First-principles data

At the HSE06 hybrid DFT level, K2Mo2O7 [P-1, triclinic] shows a calculated lowest direct bandgap of 5.06 eV.
According to B3LYP, Pb4FeSb6S14 [P21/c] (remark: it relaxed far from the starting structure) has a calculated lowest direct bandgap of 2.73 eV.
At the G₀W₀@r²SCAN level, K3B6O10Cl [R3m, rhombohedral] (at the r²SCAN equilibrium geometry) shows a calculated lowest direct bandgap of 9.00 eV.
At the B3LYP level, BaFeF4 [Cmc21, orthorhombic] shows a calculated lowest direct bandgap of 4.10 eV.
According to G₀W₀@r²SCAN, K3B6O10Br [R3m, rhombohedral] (at the r²SCAN equilibrium geometry) has a calculated lowest direct bandgap of 8.58 eV.
According to LC-ωPBE, Ba2BiInS5 [Cmc21, orthorhombic] (structure relaxed with r2SCAN+rVV10) has a calculated lowest direct bandgap of 7.37 eV.
According to B3LYP, LiSrBO3 [P21/c, monoclinic] has a calculated lowest direct bandgap of 6.66 eV.
According to r²SCAN with spin-orbit coupling, ZB GaAs (at the r²SCAN equilibrium geometry) has a calculated lowest direct bandgap of 0.86 eV. Experimentally, it has a band gap of 1.4 eV (300 K).
According to r²SCAN0, Tl2CdSnSe4 [I-42m] has a calculated lowest direct bandgap of 2.12 eV. Experiment gives Tl2CdSnSe4 (I-42m) a band gap of 1.32 eV (300 K, optical absorption).
According to B3LYP, Zn2MoO4(SeO3) [P21, monoclinic] (remark: it relaxed far from the starting structure) has a calculated lowest direct bandgap of 5.66 eV.
According to r²SCANh, Dy4GaSbS9 [Aea2, orthorhombic] (remark: 4f levels left out) has a calculated lowest direct bandgap of 3.24 eV. Experiment gives it a band gap of 2.58 eV (orthorhombic).
According to r²SCAN0, carlinite (Tl2S) (structure relaxed with r2SCAN+rVV10) has a calculated lowest direct bandgap of 2.29 eV. In the lab, Tl2S (R3) shows a band gap of 1.12 eV (anti-CdI2-type superstructure, optical absorption).